First-principles data

Task: estimate the DFT-LDA result for Sc2HgSe2Te2 (C2) (+1.5% biaxial strain in the (001) plane).
Answer: atomic volume 30.9 Å³/atom

Q: What does SevenNet-l3i5 (machine-learned potential) give for PdBaAs2 (Cmcm)?
A: The ΔHf is -0.84 eV per atom.

Task: estimate the BEEF-vdW result for Li2CaTiO4 (I-42m) (remark: doubtful).
Answer: hole effective mass mh* harmonically averaged over directions 4.926 m0

Q: What does r2SCAN+D3(BJ)-ATM give for NaCuSe (Cmcm) (at 2 GPa)?
A: The calculated lowest direct bandgap is 2.167 eV.

Task: estimate the HISS result for dimolybdenum nitride (Mo2N) (R-3m).
Answer: wavenumber of the lowest-lying optical phonon at the Brillouin zone centre (negative if imaginary) 123.7 1/cm

Q: What does r2SCAN meta-GGA give for Ga3B2As5 (I-4m2)?
A: The wavenumber of the lowest-lying optical phonon at the Brillouin zone centre (negative if imaginary) is 66.40 1/cm, the κl,avg (300 K) is 26.74 W m-1 K-1, the phonon thermal conductivity κph in the plane normal to c at 300 K is 31.51 W m-1 K-1 and the mean κ_lat of the monoisotopic crystal at T = 300 K is 27.74 W m-1 K-1.

Task: estimate the evGW0@r2SCAN result for Sr3Na3P2Sb (P-62m).
Answer: calculated E_gap 2.02 eV

Task: estimate the r2SCAN meta-GGA result for Rb2PN5 (Fmmm).
Answer: average electronic part of the relative permittivity 2.661 and orientationally averaged refractive index in the long-wavelength limit 1.631

Q: What does r2SCAN meta-GGA give for TiYGe (P4/nmm) (on the lattice of YZrGe) (remark: without LO-TO splitting)?
A: The highest Γ-point phonon frequency is 241 1/cm.

Q: What does r2SCAN meta-GGA give for Al5CoSc (P4/mmm)?
A: The atomic volume is 15.9 Å³/atom.

Q: What does MS2 give for SrLaCuGa (F-43m)?
A: The calculated E_gap is 0.00 eV.

Task: estimate the DFT (PBEsol) result for Li3SbS4 (I-42m).
Answer: atomic volume 21.4 Å³/atom

Q: What does HSE06 hybrid DFT give for NiBa2Si3 (Pmm2)?
A: The electronic density of states near the Fermi level (within about 0.2 eV) is 0.343 states/eV per atom, the arithmetic mean of the Voigt and Reuss shear moduli is 39.35 GPa, the VRH-averaged elastic modulus E is 97.44 GPa, the polycrystalline Poisson's ratio ν (Hill average) is 0.238, the polycrystalline P-wave velocity is 4.920 km/s and the transverse acoustic velocity vT in polycrystalline form is 2.884 km/s.

Task: estimate the PBEsol+DMFT result for CoGe2Al6 (P-62m).
Answer: calculated E_gap 0.00 eV

Q: What does r2SCAN meta-GGA give for In3P2As (P63mc)?
A: The ΔHf is -0.37 eV per atom.

As measured, Ta2O5 (Pmmm) at ambient pressure has a volume of 12.73 Å³/atom (diffraction).
Q: What does HSE06 hybrid DFT give for tantala (Ta2O5) (Pmmn) (at 10 GPa)?
A: The atomic volume is 13.2 Å³/atom.

Task: estimate the ωB97X result for Al2NP (Pmc21) (-2% biaxial strain in the (010) plane).
Answer: calculated E_gap 6.16 eV

Q: What does r2SCAN meta-GGA give for PbThRb2S4 (P2/m)?
A: The total (electronic + ionic) dielectric constant is 17.4.

Task: estimate the r2SCAN+D3(BJ) result for Cu2BeGeTeSe3 (P1).
Answer: electron effective mass m* 0.25 m0

Task: estimate the r2SCAN meta-GGA result for Sn2HfGeN4 (Cm) (remark: without LO-TO splitting).
Answer: highest Γ-point phonon frequency 785 1/cm

Q: What does r2SCAN meta-GGA give for TlSrCsI6 (P312)?
A: The crystal density is 4.028 g/cm3, the mean nearest-neighbour distance is 3.151 angstrom, the cell parameter a is 8.167 angstrom, the unit cell dimension c is 8.465 angstrom and the average distance from the Tl site to its 6 nearest neighbors is 3.029 angstrom.

Task: estimate the DFT-LDA result for FeIrCu2 (P4mm) (remark: not the ground state).
Answer: magnetization M 0.52 μB per atom

Q: What does DFT-LDA give for NbTi2N3 (I4/mmm)?
A: The electronic density of states near the Fermi level (within about 0.2 eV) is 0.410 states/eV per atom.

Task: estimate the PBEsol+SOC result for CoAu5 (Cmmm) (remark: not the ground state).
Answer: electronic density of states near the Fermi level (within about 0.2 eV) 0.840 states/eV per atom, largest on-site spin moment 1.845 Bohr magnetons and magnitude of the largest atomic orbital magnetic moment 0.091 Bohr magnetons

Task: estimate the HSE06 hybrid DFT result for PdSn (P63/mmc).
Answer: wavenumber of the lowest-lying optical phonon at the Brillouin zone centre (negative if imaginary) 105.4 1/cm

Q: What does PBEsol+D3(BJ) give for SrCuP (P63/mmc)?
A: The electronic density of states near the Fermi level (within about 0.2 eV) is 0.109 states/eV per atom.

Task: estimate the AM05 result for Pt9NiMn2 (P-3m1) (+0.8% biaxial strain in the (0001) plane).
Answer: magnetization M 0.79 μB per atom

Q: What does r2SCAN+rVV10 give for NiCdC2O6 (R-3) (-2% biaxial strain in the (0001) plane)?
A: The atomic volume is 9.9 Å³/atom.

Task: estimate the r2SCAN meta-GGA result for Cd4ZnS3Te2 (P1).
Answer: crystal density 5.227 g/cm3, mean nearest-neighbour distance 2.515 angstrom, cell parameter a 6.042 angstrom, lattice parameter b 7.350 angstrom, unit cell dimension c 7.403 angstrom and average nearest-neighbor distance around Zn (CN = 4) 2.437 angstrom

Q: What does DFT (PBEsol) give for Zr2ScN (Cmmm)?
A: The atomic volume is 17.7 Å³/atom.

Task: estimate the DFT (PBEsol) result for Ag2NaTlSe2 (P-3m1) (on the lattice of KNaAg2Se2).
Answer: calculated E_gap 0.00 eV

Q: What does MS0 give for Ba2SiGeO6 (Fm-3m)?
A: The electron effective mass m* is 0.10 m0.